{"formula": "Co₂MgO₃", "sg": "No. 156", "xc": "rigid-ion Morse (force field)", "elastic constant C44 [GPa]": 39.98}
{"formula": "W3VS8", "sg": "P-6m2", "xc": "DFT (LDA)", "remark": "doubtful: the run may have ended in a false, metastable or unconverged electronic or spin state", "spin polarisation near the Fermi level [%]": -3.36}
{"formula": "GeBi2Te4", "case": "sheet, -1% biaxial strain in its plane", "xc": "MACE-MPA-0 (machine-learned potential)", "remark": "without LO-TO splitting", "top optical phonon [cm-1]": 193}
{"formula": "Li₂S", "sg": "No. 224", "xc": "DFT-PBE", "remark": "doubtful: it includes the strain energy of another functional's geometry", "energy of formation [eV/atom]": -1.0, "lab value": "Li2S (Fm-3m): formation enthalpy -106.9 kcal/mol (298 K)"}
{"formula": "GeSi₅N₈", "sg": "No. 166", "case": "-3% equibiaxial strain in (0001), other strain components zero", "xc": "DFT-PBEsol", "energy relative to the unstrained cell [meV/atom]": 41.55, "mean in-plane stress, positive in tension [GPa]": -27.31}
{"formula": "SnYb₃O", "sg": "No. 221", "xc": "DFT-PBEsol", "remark": "doubtful", "mean distance to the nearest neighbour [Å]": 2.522, "lattice constant a [Å]": 4.658, "mean distance from the Yb site to its 2 nearest neighbours [Å]": 2.329, "lab value": "a = 4.837 Å (diffraction)"}
{"formula": "ZrTe2", "sg": "P-3m1", "xc": "PBE+D3(BJ)", "lattice constant a [Å]": 3.877, "lattice constant c [Å]": 6.541, "density [g/cm³]": 6.756, "mean distance to the nearest neighbour [Å]": 2.887, "shortest distance from Zr to its first shell of neighbours [Å]": 2.887, "longest distance from Zr to its first shell of neighbours [Å]": 2.887, "lab value": "a = 3.95, c = 6.63 Å (octahedral, metal-rich sample), density 6.38 g/cm³"}
{"formula": "1T-NbSe₂", "xc": "rev-vdW-DF2", "remark": "without LO-TO splitting", "top optical phonon [cm-1]": 300}